Compound, Space group, Case, Functional, Volume per atom [Å³/atom], experimental value
ordered InSe0.5S0.5, P3m1, -, DFT (LDA), 26.2, -
NaZn2AlSe3S, Cm, -, hybrid DFT (HSE06), 23.9, -
Ga5P4Sb, Cm, -, MACE-MPA-0 (machine-learned potential), 22.4, -
LaTeCl, Pmmn, -, rVV10, 37.5, -
LaBi2O4Br, P4/mmm, +0.8% uniaxial strain along [100], DFT-PBEsol, 18.1, -
kawazulite (Te2Bi2Se), -, -, rev-vdW-DF2, 32.8, -
MoSe2, P63mc, -, rVV10, 21.0, -
Mg3Hf2TiIr3Ga3, Imm2, +3.6% biaxial strain in the (001) plane, PET-OMAD-S (machine-learned potential), 16.0, -
Na4Au2PBi, Amm2, -, DFT-PBEsol, 23.9, -
Ba3Ta2O8, R-3m, -, SevenNet-0 (machine-learned potential), 18.2, -
o-P2O5, -, -, DFT-PBEsol, 13.0, volume 12.45 Å³/atom (diffraction)
Ta3NbCN3, Pm, -, PET-OMAD-S (machine-learned potential), 10.8, -
Mo4N3, I4/mmm, -, AM05, 10.7, -
NiIn2, Fm-3m, -1% biaxial strain in the (001) plane, hybrid DFT (HSE06), 19.2, -
HfTiGe2O8, Cmmm, -, DFT-PBEsol, 10.4, -
Mg2Si2PSb3, C2, -, DFT (r2SCAN), 27.5, -
LuSc2InN, P4/mmm, -, PET-MAD-S 1.6 (machine-learned potential), 18.6, -
Nb6VZn, I4/mmm, -, hybrid DFT (HSE06), 16.9, -
La6MoO12, R-3, at 4 GPa, DFT (r2SCAN), 15.5, -
delafossite PtCoO2, -, -, r2SCAN+rVV10, 10.1, -
Ta2FeCoNi4, Cmmm, -, PET-OMat-S (machine-learned potential), 12.4, -
AgInSiSe4, I-4, -, DFT (r2SCAN), 26.1, -
Rb2AuCl, Fm-3m, -, HSEsol, 32.3, -
MoSbBi, I4/mmm, at 2 GPa, HSE06+D3(BJ), 22.4, -